1. Fe2OSe in I-4m2: DFT-LDA (remark: not the ground state; doubtful) density ρ 7.265 g/cm^3, average nearest-neighbour interatomic distance 2.083 angstrom, lattice parameter a 3.062 angstrom, length of lattice vector c 10.08 angstrom, average of the 2 shortest interatomic distances from the Fe site 1.927 angstrom
2. β-tin-type InSb in I-4m2: DFT (PBEsol) average volume per atom 26.7 Å3/atom; vs expt.: InSb (F-43m): volume 33.85 Å³/atom (diffraction)
3. rhombohedral Li2Si (lithium silicide) in No. 166, uniaxial strain ε = -1% along [0001]: DFT (PBE) average volume per atom 16.9 Å3/atom
4. monoclinic Ge2CO6 in No. 5: MACE-MPA-0+D3(BJ) (machine-learned potential) average volume per atom 11.4 Å3/atom
5. trigonal Ga4TeSe2S in No. 156, P3m1 atomic arrangement with 12% mixed pairs: DFT-LDA (remark: doubtful: the gap is so narrow that the bands may be inverted) average electron effective mass 0.09 mₑ
6. monoclinic ZnSiSe3 in No. 8, P = 1.5 GPa: rVV10 calculated smallest direct gap 0.341 eV
7. monoclinic Sr2InTaO6 (strontium indium tantalum oxide) in No. 12, (100) biaxial strain, ε∥ = +3%, ε⊥ = 0: DFT (PBEsol) energy difference ΔE with respect to the unstrained lattice 25.52 meV/atom, mean in-plane stress (negative in compression) 9.699 GPa
8. cubic Ni-Cu compound NiCu7 in No. 225, +1% equibiaxial strain in (001): DFT (PBEsol) density ρ 9.287 g/cm^3, average nearest-neighbour interatomic distance 2.506 angstrom, minimum first-shell coordination distance d_min of Cu 2.506 angstrom, longest Cu bond length in the first coordination shell 2.536 angstrom, lattice strain Δd/d0 of the (001) planes -1.438 %
9. ZrSnS4 (zirconium tin sulfide), 2D slab: DFT (PBE) ionization potential (IP) 6.47 eV
10. B1 PbSe, P = 1 GPa: DFT-LDA average volume per atom 27.0 Å3/atom; vs expt.: PbSe (Fm-3m) at ambient pressure: volume 28.67 Å³/atom (298 K, diffraction)
11. monoclinic W-Mo-Ru-Rh compound W2Mo2Ru3Rh in No. 6, uniaxial strain ε = -3.6% along [100]: DFT (PBE) density of states N(E) averaged over approximately EF ± 0.2 eV 0.819 states/eV per atom
12. YCoGa5 in P4/mmm: DFT (PBE) lattice parameter a 4.229 angstrom, length of lattice vector c 6.834 angstrom, density ρ 6.747 g/cm^3, average nearest-neighbour interatomic distance 2.623 angstrom, minimum first-shell coordination distance d_min of Co 2.476 angstrom, longest Co bond length in the first coordination shell 2.476 angstrom; vs expt.: a = 4.218, c = 6.805 Å (HoCoGa5 type)
13. GeTaVS6, 2D slab: HSE06 hybrid DFT ionization potential (IP) 5.75 eV
14. monoclinic Ag3PO4 in No. 15, +2% equibiaxial strain in (010): DFT (PBE) longest P bond length in the first coordination shell 1.570 angstrom, lattice strain Δd/d0 of the (010) planes -2.644 %
15. rock-salt ZnO in Fm-3m, +2% uniaxial strain along [110]: DFT (PBEsol) density ρ 6.875 g/cm^3, average nearest-neighbour interatomic distance 2.116 angstrom, minimum first-shell coordination distance d_min of O 2.116 angstrom, longest O bond length in the first coordination shell 2.156 angstrom, average transverse strain -0.636 %; vs expt.: unstrained ZnO (rock salt, Fm-3m): density 6.91 g/cm³
16. rutile MgF2 in No. 136: PET-MAD-S 1.6+D3(BJ) (machine-learned potential) formation energy -3.88 eV/atom; vs expt.: formation enthalpy -1123.4 kJ/mol, or -3.8811 eV/atom (298 K)